According to rev-vdW-DF2, tetragonal HfZrO₄ (space group P4̄m2, no. 115) (+2.4% equibiaxial strain in (001)) has a mean atomic volume of 11.6 A^3/atom. At the r²SCAN level, rhombohedral Fe₃Ni₄ (space group R3, no. 146) shows a unit-cell edge length a of 6.585 Å, a lattice parameter c of 6.238 Å, a crystal density of 8.557 g cm⁻³ and a ⟨dNN⟩ of 2.448 Å. According to DFT-LDA, orthorhombic Pt₃MoSe₆Te₂ (space group Pmm2, no. 25) (remark: doubtful: it includes the strain energy of another functional's geometry) has an enthalpy of formation of -0.13 eV/atom. At the MACE-MPA-0 (machine-learned potential) level, orthorhombic Hf₅C₄As (space group Immm, no. 71) shows a mean atomic volume of 13.9 A^3/atom. At the GGA-PBEsol level, SnMg2F6 (space group P-62m) (-1% uniaxial strain along [0001]) (remark: without LO-TO splitting) shows a highest-frequency Γ mode without LO–TO splitting of 458 cm-1. According to SevenNet-l3i5 (machine-learned potential), orthorhombic MgCu₂SnTe₄ (space group Amm2, no. 38) has a mean atomic volume of 31.1 A^3/atom. At the r²SCAN level, NiRuAl3 (space group Cmmm) shows a DOS within ~0.4 eV of EF of 0.438 states/eV per atom. According to revTPSS, PbHgSe2 (space group P3m1) has an enthalpy of formation of -0.32 eV/atom. When SrPdSn3 (I4mm) is measured, the volume is 25.77 Å³/atom (diffraction). According to r2SCAN+rVV10+SOC, tetragonal SrPdSn₃ (space group I4mm, no. 107) has a mean atomic volume of 25.9 A^3/atom. At the GGA-PBEsol level, tetragonal Ni₅AuIn₂ (space group I4/mmm, no. 139) (with the lattice vectors of CoNi₅In₂) shows a net magnetic moment μ of 0.04 Bohr magnetons per atom. At the GW (G0W0@HSE06) level, CuHg2AlTe4 (space group Pmn21) (-3% uniaxial strain along [100], other dimensions held) shows a theoretical direct band gap of 0.926 eV and an optical transition energy (median) of 4.286 eV. According to PET-OMat-S+D3(BJ) (machine-learned potential), 3R-MoS₂ (space group R3m, no. 160) (shear strain of +6.75% between the [112̄0] and [0001] directions) has an E(ε) − E(0) of 3.291 meV per atom and a shearing stress (τ) of 0.881 GPa. According to HSE06+D3(BJ), C6H9N5Pd (space group P-1) (at 4 GPa) (remark: doubtful) has a CBM effective mass of 4.31 m₀. As measured, CaO (phase not stated) at ambient pressure has an electron mass of 0.5 m_e (700 K, Hall mobility). According to rSCAN, cubic CaO (space group Pm3̄m, no. 221) (under 2 GPa pressure) has a CBM effective mass of 0.61 m₀. At the HSE level, PdO2F (space group C2221) (-1.5% biaxial strain in the (010) plane) shows a DOS within ~0.2 eV of EF of 0.323 states/eV per atom. According to WC, tetragonal Pt₃Ge (space group I4/mcm, no. 140) (under 9 GPa pressure) (remark: doubtful: the average over energy may be far from the value at the Fermi level itself, and can even change the other way) has a DOS within ~0.4 eV of EF of 0.345 states/eV per atom. At the HSE level, tetragonal Zr₃GeO₈ (space group I4̄2m, no. 121) shows a CBM effective mass of 1.23 m₀. According to r²SCAN, tetragonal Ti₂Mn₂Co₂GaAl (space group P4̄m2, no. 115) (remark: doubtful) has an enthalpy of formation of -0.35 eV/atom. According to GGA-PBEsol, orthorhombic Ti₄CoNi₃ (space group Fmm2, no. 42) (with the lattice vectors of Mn₄CoNi₃) has a DOS within ~0.4 eV of EF of 0.856 states/eV per atom. According to DFT-LDA, tetragonal Fe₃AlSiGe (space group P4mm, no. 99) (remark: doubtful: it includes the strain energy of another functional's geometry) has a configurational energy (P4/mmm ordering taken as zero) of -7.040 meV per atom. At the GGA-PBEsol level, tetragonal CoNi₃Cu₄ (space group P4̄m2, no. 115) shows a DOS within ~0.2 eV of EF of 1.124 states/eV per atom, a spin polarization P close to the Fermi level of -64.91 %, a maximum local spin moment of 1.569 μB, a magnetocrystalline anisotropy energy (positive for an easy axis) of -0.026 meV per atom, a K_MCA (> 0 for an easy axis) of -0.390 MJ/m³ and a local orbital moment on the most magnetic species of 0.105 μB. At the r²SCAN level, YbCu2 (space group Fd-3m) (on the lattice of YbPt2) shows a ⟨dNN⟩ of 2.832 Å and a mean distance d_avg of the 6 nearest atoms from the Cu site of 2.678 Å. At the PET-OMat-S (machine-learned potential) level, OsFeP2 (space group P21/m) (remark: without LO-TO splitting) shows a highest-frequency Γ mode without LO–TO splitting of 432 cm-1. At the mBEEF level, tetragonal Be₄ZnS₅ (space group I4̄m2, no. 119) shows a theoretical VBM–CBM gap of 3.75 eV. According to MACE-MPA-0+D3(BJ) (machine-learned potential), rhombohedral Cd₂SiGeO₆ (space group R3̄, no. 148) (R3̄ ordered phase, 0% dissimilar pairs) has a mean atomic volume of 11.0 A^3/atom. At the r²SCAN level, trigonal Ti₃MoGe₂ (space group P3̄m1, no. 164) shows a DOS within ~0.2 eV of EF of 0.671 states/eV per atom. According to SevenNet-l3i5 (machine-learned potential), tetragonal ScSb₂O₄Cl (space group P4/mmm, no. 123) has a stiffness matrix element C44 of 18.68 GPa, a polycrystalline Poisson's ratio ν (Hill average) of 0.310, a longitudinal acoustic velocity (polycrystalline average) of 5.177 km s⁻¹, a vt (polycrystal) of 2.719 km s⁻¹ and a Debye characteristic temperature from elastic data of 365.5 K. According to rSCAN, rhombohedral SrPdBi₂O₆ (space group R3, no. 146) has a hole conductivity effective mass (directional harmonic mean) of 5.077 m₀. According to MS0, orthorhombic CeFeGe₂ (space group Cmcm, no. 63) has a DOS within ~0.2 eV of EF of 1.131 states/eV per atom. According to r²SCAN, Ruddlesden-Popper Sr₂TiO₄ (shear strain of +4.5% between the [110] and [001] directions) has an E(ε) − E(0) of 6.290 meV per atom and a shearing stress (τ) of 3.281 GPa. According to MS0, C14H8N2Se3 (space group Pca21) (at 4 GPa) has a CBM effective mass of 2.42 m₀. According to GW (G0W0@PBEsol), Rb2CaMgSb2 (space group P-4m2) (+0.5% uniaxial strain along [001]) has a theoretical VBM–CBM gap of 1.81 eV.